When Sc$_{12}$Ni$_{6}$Si (Im$\bar{3}$, no. 204) is calculated with r2SCAN meta-GGA, the J$_{s}$ is 0.022 T and the spin polarization at the Fermi level is -21 %.
We ran HSE06 hybrid DFT on Ba2Mn2Sb2O (P63/mmc) and found that its computed band gap is 1.3 eV. As measured, Ba2Mn2Sb2O (P63/mmc) has a band gap of 0.61 eV (single crystal, transport gap).
We ran r2SCAN+U on fenaksite (KNaFeSi$_{4}$O$_{10}$) and found that its energy separation to the next valence band of the same spin is 0.20 eV and its energy separation between the spin-up and spin-down valence-band maxima is 1.21 eV.
When C18H32Cl2N2O4 (P-1) is calculated with r2SCAN+rVV10, the Cl quadrupolar coupling magnitude is 68.7 MHz and the maximum chlorine nuclear quadrupole resonance (NQR) frequency is 34.4 MHz.
When BaMg$_{4}$Ga$_{2}$ (Cmmm, no. 65) is calculated with r2SCAN meta-GGA (remark: metallic, and in good metals electrons carry most of the heat), the K/μ is 1.42, the speed of sound (longitudinal) is 4.67 km/s, the transverse speed of sound is 2.81 km/s, the v$_{m}$ is 3.11 km/s, the Debye temp. is 317 K and the κ$_{min}$ is 0.67 W/m-K.
We ran r2SCAN meta-GGA on TaCo$_{4}$Zn (F$\bar{4}$3m, no. 216) and found that its J$_{s}$ is 0.82 T and its spin polarization at the Fermi level is -56 %.
We ran r2SCAN meta-GGA on NiRh$_{6}$Ga$_{5}$ (Immm, no. 71) and found that its bare plasma frequency ω$_{pl}$ is 2.68 eV, its rms Fermi velocity ⟨v_F²⟩^(1/2) is 4.05 ×10⁵ m/s, its electrical resistivity times electron MFP is 31.3 ×10⁻¹⁶ Ω m², its minimum plasma energy ħω_p is 2.14 eV, its maximum plasma energy ħω_p is 3.44 eV and its product of resistivity and electron mean free path along the most favourable axis is 20.1 ×10⁻¹⁶ Ω m².
When Rb$_{2}$Nd$_{2}$PaSe$_{6}$ (C2/m, no. 12) is calculated with r2SCAN+rVV10, the effective mass of electrons is 1.60 m_0.
When Mg$_{6}$IrIn$_{2}$ (Immm, no. 71) is calculated with r2SCAN meta-GGA, the ε″ (interband, 0.5 eV) is 69, the ε″ (interband, 0.75 eV) is 42, the ε″ (interband, 1 eV) is 35, the ε″ (interband, 1.25 eV) is 21, the ε″ (interband, 1.5 eV) is 18 and the ε″ (interband, 2 eV) is 27.
We ran r2SCAN meta-GGA on LaBi$_{6}$O$_{4}$(PO$_{4}$)$_{4}$ (P$\bar{1}$, no. 2) and found that its modulus of rigidity is 39.8 GPa, its Young's modulus E is 101 GPa, its Poisson's ratio (μ) is 0.26, its crystallographic density D$_{x}$ is 7.06 g cm⁻³, its K is 70.0 GPa and its universal anisotropy is 0.53.
When LaPd2Zn3 (P6/mmm) is calculated with r2SCAN meta-GGA, the Re ε$_{r}$ at 633 nm wavelength is -8.6 and the Im(ε) at 633 nm is 7.8.
When C$_{3}$H$_{18}$N$_{3}$Na$_{3}$O$_{9}$S$_{3}$ (R$\bar{3}$, no. 148) is calculated with r2SCAN + SOC, the E$_{g}$ (r2SCAN+SOC) is 3.32 eV.